Calculated properties

CsO3Br (R3m) was studied in DFT-PBE, where its calculated minimum direct energy gap equals 4.119 eV.
antifluorite Rb2Se was studied in DFT (r2SCAN), where its calculated minimum direct energy gap equals 2.504 eV.
BaAlGeH (P3m1) was studied in DFT (LDA), where its calculated minimum direct energy gap equals 1.178 eV.
Within HSEsol, Ca2ZnN2 (I4/mmm) (at 16 GPa) is found to have a calculated minimum direct energy gap of 2.071 eV. In the lab, Ca2ZnN2 (crystalline Ca2ZnN2, I4/mmm) at ambient pressure shows a smallest direct gap of 1.9 eV (powder).
c-BP (+2.4% uniaxial strain along [001]) was studied in GFN1-xTB (tight binding), where its calculated minimum direct energy gap equals 3.020 eV. In experiments on BP (F-43m), the smallest direct gap is 4.25 eV (film, photo- and electroreflectance).
Within GW (G₀W₀@PBE), SiC (P3m1) (-0.75% biaxial strain in the (0001) plane) is found to have a calculated minimum direct energy gap of 3.019 eV. When unstrained SiC (cubic, F-43m) is measured, the smallest direct gap is 6.0 eV (300 K).
BN (F-43m) (-0.5% biaxial strain in the (111) plane) was studied in GW (G₀W₀@PBE), where its calculated minimum direct energy gap equals 10.99 eV. In the lab, BN (hexagonal (layered), P63/mmc) shows a smallest direct gap of 6.42 eV (film, 300 K, photocurrent excitation spectroscopy).
CaAl2Si2-type BaMg2As2 was studied in r²SCAN+D3(BJ), where its calculated minimum direct energy gap equals 2.090 eV.